Crystal & Symmetry & observed & Functional & Result \\
\hline
rubidium copper titanium sulfide Rb$_{2}$Cu$_{2}$TiS$_{4}$ & No. 132 & band gap = 2.19 eV (optical absorption) & hybrid DFT (HSE06) & calculated minimum direct energy gap 3.00 eV; calculated band gap with SOC 2.63 eV \\
sodium lithium tin arsenide NaLiSnAs$_{2}$ & No. 12 & - & hybrid DFT (HSE06) & calculated minimum direct energy gap 0.53 eV; calculated band gap with SOC 0.48 eV; calculated smallest direct gap including spin–orbit coupling (SOC) 0.48 eV \\
PF$_{5}$ & No. 194 & - & hybrid DFT (HSE06) & calculated minimum direct energy gap 10.11 eV; calculated band gap with SOC 10.09 eV \\
barium lead tin selenide BaPbSn$_{2}$Se$_{4}$ & No. 10 & - & hybrid DFT (HSE06) & calculated minimum direct energy gap 0.74 eV; calculated band gap with SOC 0.31 eV; calculated smallest direct gap including spin–orbit coupling (SOC) 0.31 eV \\